Computed values

Sc3GaO6 in R3, no. 146 by SevenNet-0 (machine-learned potential) => volume 11.5 Å³/atom
moganite (silicon(IV) oxide) by PBE0@PBE => calculated smallest direct gap 8.743 eV [observed: SiO2 (P42/mnm): optical gap 8.75 eV (single crystal, 290 K, optical absorption threshold)]
Ga2PSb in P3m1, no. 156, Ga-site Si (Si(Ga)) (next to 3 P and 1 Sb), 1 in 18 by r²SCAN => substitution energy 1.63 eV
GaPO4 (gallium(III) phosphate) in I-4, no. 82, P-site Ge (Ge(P)), 1 in 5 by PBE => substitution energy 5.18 eV
Zr2CS MAX phase in P63/mmc, (11-20) surface, 5.1 Å film by PBEsol => density of states within about 0.2 eV of the Fermi level 0.470 states/eV per atom
Pd in Fm-3m, (111) surface, 6.7 Å film by r²SCAN (remark: doubtful: it includes the strain energy of another functional's geometry) => surface energy 1.54 J/m2 [observed: Pd (fcc, Fm-3m): mean surface energy 2.1 J/m²]
AuPd(100) surface in P4/nmm, no. 129, 7.2 Å film by r²SCAN => density of states within about 0.2 eV of the Fermi level 0.884 states/eV per atom
Bi3SbSe2Te4 in Cm, no. 8 by PBEsol => volume 31.2 Å³/atom
MgPb3I8 in P2/m, sheet, 2 layers by PBE+D3 => ionization potential 6.10 eV
Al2PAs(11-20) surface in R3m, no. 160, 7.9 Å film by SCAN => ionization potential 5.83 eV
CoAuGeSi in Pmn21, (100) surface, 3.6 Å film by PBEsol => mean distance to the nearest neighbour 2.284 Å, distance between the film's outermost nuclei 2.546 Å, shortest distance between two atoms 2.157 Å
GaFe3Ti2 in P63/mmc, no. 194 by SevenNet-0 (machine-learned potential) => formation energy -0.44 eV/atom